Computed values

We ran PET-OMat-S (machine-learned potential) on the (111) surface of L12 Pt3Mn (Pm-3m) (4.5 Å film) and found that its surface energy is 1.57 J/m2.
When C2NbTa (P4/mmm, No. 123) is calculated with GGA-PBE, the density of states within about 0.2 eV of the Fermi level is 0.327 states/eV per atom and the mean Fermi velocity is 8.818 10⁵ m/s.
When Al2N4ScY (Pmm2, No. 25) is calculated with LDA, the theoretical band gap is 0.63 eV.
When a 2D form of HfSe4Ti is calculated with r²SCAN, the theoretical widest gap near the Fermi level is 0.232 eV and the theoretical gap between filled and empty levels is 0.232 eV.
When NbC (Fm-3m) is measured, the mean surface energy is 2.35 J/m². We ran GGA-PBE on the (001) surface of rock-salt NbC (Fm-3m) (17.9 Å film) and found that its surface energy is 1.39 J/m2.
We ran TPSS on a (010) film of Ga2AlAsSb2 (about 9 Å thick ({100} on the underlying tetragonal axes)) and found that its theoretical smallest direct gap is 0.847 eV.
Experiment gives SnS2 (P-3m1) an ionisation energy of 6.44 eV (single crystal, 300 K, slight surface contamination, possible band bending, XPS). We ran HSE06@PBE on a sheet of 2H-SnS2 (P-3m1) (2 layers) and found that its ionization energy is 7.29 eV.
In experiments on TaAs2 (C2/m), a = 9.343, b = 3.386, c = 7.762 Å (monoclinic C2/m, X-ray powder diffraction, on the paper's own axes) and the density is 10.34 g/cm³ (NbAs2 type, X-ray density, X-ray diffraction). We ran r²SCAN on TaAs2 (C2/m) and found that its lattice constant a is 9.370 Å, its lattice constant b is 3.419 Å, its lattice constant c is 7.803 Å, its density is 10.13 g/cm³, its mean distance to the nearest neighbour is 2.603 Å and its β of the conventional cell is 119.8 °.